Calculations on the (11-20) facet of trigonal calcium silver sulfide (CaAg2S2) (space group P-3m1, no. 164) (6.2-Å-thick slab) with r2SCAN meta-GGA yield an IP of 4.90 eV.
Calculations on the (010) facet of monoclinic magnesium zinc oxide (MgZn3O4) (space group P2_1/m, no. 11) (6.0-Å-thick slab) with HSE06 hybrid DFT yield an IP of 5.84 eV.
Calculations on the (11-20) surface of MgCd3Se3Te (space group P3m1) (10.9 Å film) with DFT (PBEsol) yield an IP of 5.53 eV.
Calculations on the (100) facet of tetragonal cesium magnesium tin telluride (Cs2MgSnTe4) (space group I-42m, no. 121) (4.5-Å-thick slab) with PBEsol+D3(BJ) yield an IP of 5.02 eV.
Calculations on a sheet of monoclinic hafnium zirconium vanadium sulfide (HfZrV2S8) (space group C2/m, no. 12) (2 ML) with r²SCAN+D3(BJ) yield an IP of 6.26 eV.
With r2SCAN meta-GGA, we obtain for the (001) facet of tetragonal sodium praseodymium oxide (NaPrO2) (space group I4_1/amd, no. 141) (5.4-Å-thick slab) an IP of 2.28 eV.
With HSE06+D3, we obtain for a sheet of monoclinic B2F8Mg (space group C2/m, no. 12) (2 ML) an IP of 12.37 eV.
With mTASK, we obtain for the (100) facet of monoclinic yttrium scandium nitride (YSc2N3) (space group P2_1/m, no. 11) (5.6-Å-thick slab) an IP of 1.98 eV.
With HSE06+D3, we obtain for a sheet of trigonal AgInP2Se6 (space group P-31c, no. 163) (2 ML) an IP of 6.05 eV.
With HSE06 hybrid DFT, we obtain for tetragonal Na2Se4SiZn (100) (space group I-4, no. 82) (10.0-Å-thick slab) an IP of 6.35 eV.
With DFT-LDA, we obtain for monoclinic As3BiSe6 (010) (space group P2_1/m, no. 11) (5.7-Å-thick slab) an IP of 5.45 eV.
With DFT (PBEsol), we obtain for orthorhombic Cu2GeS2Te (100) (space group Imm2, no. 44) (7.8-Å-thick slab) an IP of 4.99 eV.
Calculations on the neutral point defect Vac_Se (3-fold site) in a sheet of Al2Mg2S2Se3 (36-atom simulation cell) with DFT-LDA yield an IP of 4.94 eV.
With optB86b-vdW, we obtain for rhombohedral calcium stannate (11-20) (space group R-3, no. 148) (11.0-Å-thick slab) an IP of 6.42 eV. In the lab, CaSnO3 (Pnma) shows an ionisation energy of 8.305 eV (film, 12 nm, in situ UPS).
Calculations on cubic zinc peroxide (110) (space group Pa-3, no. 205) (5.2-Å-thick slab) with mTASK yield an IP of 4.91 eV.
With DFT (PBEsol), we obtain for a sheet of S7Sn4Te (remark: doubtful) an IP of 6.22 eV.